DFT results

formula  space group  system  theory  remark  volume per atom [A^3/atom]  experiment
Ni$_{2}$CoGe$_{6}$  #164  -  SevenNet-0 (machine-learned potential)  -  15.6  -
TiO$_{2}$-II  -  +1% axial strain in the [001] direction  GFN1-xTB (tight binding)  -  9.2  unstrained TiO2 (P42/mnm): volume 10.41 Å³/atom (diffraction)
InLiO  P4/mmm  at 7.5 GPa  PBEsol  -  12.2  -
R-Nb2O5  C2/m  -2% biaxial strain in the (001) plane  PBE  doubtful: the pseudopotential, basis or grid may have caused an error  14.0  unstrained Nb2O5 (C2/m): volume 14.64 Å³/atom (diffraction)